First-principles data

When HgSO<sub>4</sub> (#31) is calculated with HSE06+D3, the E<sub>f</sub> is -1.12 eV atom⁻¹. As measured, it has a formation enthalpy of -704.2 kJ/mol (orthorhombic, 298 K).
When ZrIrSn (#190) is calculated with vdW-DF-cx, the E<sub>f</sub> is -0.78 eV atom⁻¹.
When D022 VAl<sub>3</sub> is calculated with optB86b-vdW, the E<sub>f</sub> is -0.28 eV atom⁻¹. In experiments on it, the formation enthalpy is -111 kJ/mol (at 298 K, by calorimetry).
When MoSi2-type OsAl<sub>2</sub> is calculated with r2SCAN+D3, the E<sub>f</sub> is -0.65 eV atom⁻¹.